Cd₃SSeTe (space group Cm), (010) face, 6.5 Å thin film
functional: HSE06@PBE
theoretical smallest direct gap: 2.366 eV

ordered Ge₀.₅Si₀.₅O₂ (space group Pmn2₁), (100) face, 4.2 Å thin film
functional: DFT-PBE
ionization potential (IP): 6.95 eV

tantalum(IV) sulfide (space group R3̄m), 2D sheet, layer number N = 1
functional: vdW-DF2
WF: 5.21 eV
observed: TaS2 (P63/mmc): work function 5.6 eV

LiBGeO4 (space group I-4), (100) surface, 4.6 Å film
functional: HSE06@PBE
theoretical smallest direct gap: 5.610 eV

wurtzite CuCl (space group P63mc), (10-10) surface, 13.2 Å film
functional: HSEsol
theoretical bandgap energy: 2.63 eV
observed: bulk CuCl (zincblende, F-43m): band gap 3.43 eV (4.2 K, direct)

Sn2Ge3SiN8 (space group C2/m), neutral N vacancy (next to 1 Ge, 1 Si and 2 Sn), 28-atom cell, from the pure elements
functional: DFT-PBEsol
formation energy: 1.94 eV

LiCrPBr (space group P3m1), (112̄0) face, 3.5 Å thin film
functional: DFT-PBEsol
net magnetization: 0.75 μ_B/atom

InGa₂P₂As, (100) slab, slab thickness of about 8 Å, indexed in the ordered cell, As atoms nearest the surface replaced with Sb
functional: SCAN
ionization potential (IP): 5.19 eV

Sn₂AsPCl₂ (space group Pm), 2D sheet, 2-layer-thick film
functional: rVV10
remark: doubtful
ionization potential (IP): 4.53 eV

barium disilicide (space group P6/mmm), (112̄0) face, 6.1 Å thin film
functional: DFT-PBE
DOS within ~0.2 eV of E_F: 0.452 states/eV per atom

YBi2O4Cl (space group P4/mmm), Cd substituting for Bi, 12.5% Cd
functional: DFT-r2SCAN
theoretical widest gap in the density of states around E_F: 2.126 eV
theoretical gap between the highest occupied and lowest unoccupied levels: 0.000 eV
observed: undoped YBi2O4Cl (P4/mmm): band gap 2.5 eV (powder, diffuse reflectance)

ordered In₀.₈Ga₀.₂As₀.₄Sb₀.₆ (space group R3m)
functional: DFT-PBEsol
average volume per atom: 30.9 A^3/atom

ZrNb2 (space group Fmmm), (010) surface, 4.9 Å film
functional: PW91
WF: 4.39 eV

Ca₄PAsI₂ (space group C2/m)
functional: PBE+D3
theoretical bandgap energy: 1.55 eV

indium monoselenide, Si(In) defect in a sheet, site fraction 1/18
functional: DFT-PBE
remark: doubtful
total magnetic moment per cell: 0.494 Bohr magnetons
maximum atom-resolved spin moment: 0.029 Bohr magnetons

ordered Sn₀.₅Ge₀.₅O₂ (space group P2₁/c)
functional: DFT-PBE
average distance between Sn and its 6 nearest neighbours: 2.076 Å

BiTeI (space group P3m1), sheet, 3 layers
functional: r²SCAN+rVV10
theoretical smallest direct gap: 1.215 eV
observed: bulk BiTeI (P-3m1): band gap 0.38 eV

Cs₂SnBr₃Cl₃ (space group Fmm2)
functional: rSCAN
average volume per atom: 34.3 A^3/atom

YCI (space group C2/m), sheet, 1 layer
functional: PBE+D3(BJ)
nearest-neighbor distance averaged over all atoms: 2.246 Å
thickness d from the bottommost to the topmost atom: 6.957 Å
a-axis lattice constant: 3.857 Å
b-axis lattice constant: 7.200 Å

CdHgZnTe₃ (cadmium mercury zinc telluride) (space group P3m1), Ga(Hg) defect, ε_biaxial = -2.4%, strain plane (0001) in the ordered-cell basis, doping level 1/4
functional: PET-MAD-S 1.6 (machine-learned potential)
substitution energy E_sub: -0.48 eV

Ga₂NP (space group P3m1)
functional: PW91
DOS within ~0.4 eV of E_F: 0.072 states/eV per atom

ordered Sn₀.₅Si₀.₅O₂ (space group C222₁)
functional: PBE+D3
electron band mass: 0.55 m0

Os₄Cd₃Si₃ (osmium cadmium silicide) (space group C2/m)
functional: PET-MAD-S 1.6 (machine-learned potential)
lowest zone-centre optic mode frequency (negative when imaginary): 64.17 cm-1

Na₂ThF₆ (sodium thorium fluoride) (space group P6̄2m), Oᵢ⁰ defect, 27-atom supercell, elemental reference states
functional: MACE-MPA-0 (machine-learned potential)
formation energy: 2.23 eV

3R-gallium(II) selenide, Se(Ga)⁰ defect (site 1 of 2), 28-atom supercell at +2% equibiaxial strain parallel to (0001), Se-rich growth conditions
functional: PBEsol+D3
remark: doubtful: it includes the strain energy of another functional's geometry
formation energy: 1.26 eV

ordered Cd₀.₅Zn₀.₅Cl₂ (space group C2/m), 2D sheet, 2-layer-thick film
functional: HSE06@PBE
CBM depth below vacuum: 3.57 eV

L10 NiPt (space group P4/mmm), (110) face, 17.1 Å thin film
functional: EAM (force field)
surface energy: 2.48 J/m2

cesium chloroplatinate (space group Fm3̄m)
functional: DFT-PBE
theoretical bandgap energy: 2.03 eV
observed: optical gap 2.16 eV (powder)

Ag2S (space group Cmcm), (010) surface, 11.1 Å film
functional: DFT-PBE
ionization potential (IP): 5.52 eV

W₂MoS₄Se₂, V(S)⁰ defect (site 2 of 4) in a sheet, calculated in a cell of 27 atoms
functional: DFT-PBEsol
remark: doubtful
ionization potential (IP): 5.77 eV

Fe-Co-Pt compound FeCoPt (space group Imm2)
functional: MACE-MPA-0 (machine-learned potential)
ΔE_f: -0.10 eV per atom

ordered Hf₀.₅Zr₀.₂₅Ti₀.₂₅NBr (space group Fmm2)
functional: r²SCAN+D3(BJ)
theoretical bandgap energy: 1.76 eV